## Co3Cu in P-3m1, #164
PET-OMat-S (machine-learned potential) results
remark: without LO-TO splitting
highest Γ-point phonon frequency: 274 cm-1

## Co4N in Pm-3m, #221, nonmagnetic calculation
PBEsol results
volume: 9.6 Å³ per atom

## AgAu2In in F-43m, #216
PBEsol results
E_f: -0.10 eV per atom

## Ta2TiCN2 in Pm, #6
MACE-MPA-0 (machine-learned potential) results
E_f: -0.84 eV per atom

## bixbyite Al2O3 in Ia-3
r²SCAN+rVV10 results
calculated band gap: 5.98 eV
experiment: Al2O3 (phase not stated): band gap 8.7 eV (approximate value)

## fluorite CdF2 in Fm-3m
HSE06@PBE results
calculated direct gap Eg,dir: 5.614 eV
experiment: smallest direct gap 8.4 eV

## Ce2HfO6 in P-3m1, #164
PBEsol results
volume: 12.2 Å³ per atom

## TaRu3 in Pm-3m, #221
vdW-DF2 results
calculated band gap: 0.00 eV

## BaSrHf2O6 in P4/mmm, +1.5% biaxial strain in the (001) plane
r²SCAN results
volume: 14.5 Å³ per atom

## ordered Sn0.25Si0.75O2 in C2, #5, under uniaxial strain of -1.5% in the [010] direction
rigid-ion Morse (force field) results
volume: 14.6 Å³ per atom

## PdO in P4_2/mmc, #131, at the lattice parameters of NiO
LDA results
remark: without LO-TO splitting
highest Γ-point phonon frequency: 964 cm-1

## ZrS2, sheet, +0.75% in-plane biaxial strain
SevenNet-l3i5 (machine-learned potential) results
wavenumber of the lowest-lying optical phonon at the Brillouin zone centre (negative if imaginary): 149.3 cm-1